Within GGA-PBEsol, rock-salt ScAs in Fm-3m is found to have a volume of 19.8 Å³/atom. When it is measured, the volume is 20.39 Å³/atom (diffraction). Within GGA-PBEsol, Ni2CoSi6 in Immm (at 2.5 GPa) is found to have a volume of 12.5 Å³/atom. AlCuO2 in R3m (at 1.5 GPa) was studied in DFT-LDA, where its volume equals 10.5 Å³/atom. In experiments on AlCuO2 (R-3m) at ambient pressure, the volume is 10.04 Å³/atom (diffraction). Within GFN1-xTB (tight binding), SnSi3Ge4 in P3m1 is found to have a volume of 24.2 Å³/atom. Within rVV10, SnCdO2 in P4mm is found to have a volume of 18.0 Å³/atom. Within CHGNet 0.3.0 (machine-learned potential), hexagonal FeTe in P63/mmc is found to have a volume of 18.4 Å³/atom. When FeTe (P63/mmc) is measured, the volume is 17.67 Å³/atom (diffraction). Within GGA-PBE, AlCoCu2 in P-3m1 (uniaxial strain ∥ [0001]: +1.5%) is found to have a volume of 12.6 Å³/atom. SiGe in P-3m1 was studied in GFN1-xTB (tight binding), where its volume equals 23.1 Å³/atom. Within r²SCAN, W4MoC5 in Cm is found to have a volume of 10.4 Å³/atom. Within GGA-PBEsol, Sn5SeTe4 in R-3m (+1% (0001) biaxial strain) is found to have a volume of 30.4 Å³/atom. double perovskite FeCrLa2O6 in R-3 (uniaxial strain ∥ [0001]: -2%) was studied in MACE-MPA-0 (machine-learned potential) (remark: not the ground state), where its volume equals 12.3 Å³/atom. Within Stillinger-Weber (force field), 8H-ZnS in P63mc (+1.6% biaxial strain in the (0001) plane) is found to have a volume of 20.0 Å³/atom. In experiments on unstrained ZnS (8-layer polytype, P63mc), the volume is 19.71 Å³/atom (diffraction). Within GGA-PBEsol, CuNiCo in I4mm is found to have a volume of 10.7 Å³/atom. Pb5Ge2Si5 in P3m1 was studied in MACE-MPA-0 (machine-learned potential), where its volume equals 27.8 Å³/atom. WMo3Si8 in Immm (+1% (010) biaxial strain) was studied in GGA-PBE, where its volume equals 13.8 Å³/atom. In3NAs2 in Imm2 (+3% (001) biaxial strain) was studied in GGA-PBEsol, where its volume equals 23.6 Å³/atom.